DFT results

According to LDA, fcc nickel has a volume of 10.1 Å³/atom. Experiment gives it a volume of 10.94 Å³/atom (diffraction). According to PBE, YGaN<sub>2</sub> [P3m1] (ε<sub>biax</sub> = +1.2% in the (0001) plane) has a mean in-plane stress, positive in tension of 1.693 GPa. According to r²SCAN, TiNbO<sub>4</sub> [Cmmm] (remark: doubtful: it includes the strain energy of another functional's geometry) has a formation energy of -3.09 eV/atom. According to PBEsol, IrNi<sub>3</sub>Ge<sub>2</sub>Si<sub>2</sub> [Pm] (ε<sub>biax</sub> = +3% in the (001) plane) has a volume of 13.5 Å³/atom. According to revPBE, Ba2TiSnO6 [Pmm2] (at 6 GPa) has a mean electron effective mass of 0.35 m_e. At the PBE level, TaNb<sub>2</sub>CN<sub>2</sub> [P3m1] (ε<sub>biax</sub> = +0.5% in the (0001) plane) shows a density of states within about 0.2 eV of the Fermi level of 0.401 states/eV per atom. At the PBE+D3(BJ) level, AlGa<sub>3</sub>P<sub>4</sub> [R3m] shows a formation energy of -0.49 eV/atom. At the PBE level, TaNbAsP [Imm2] shows a density of states within about 0.2 eV of the Fermi level of 0.176 states/eV per atom.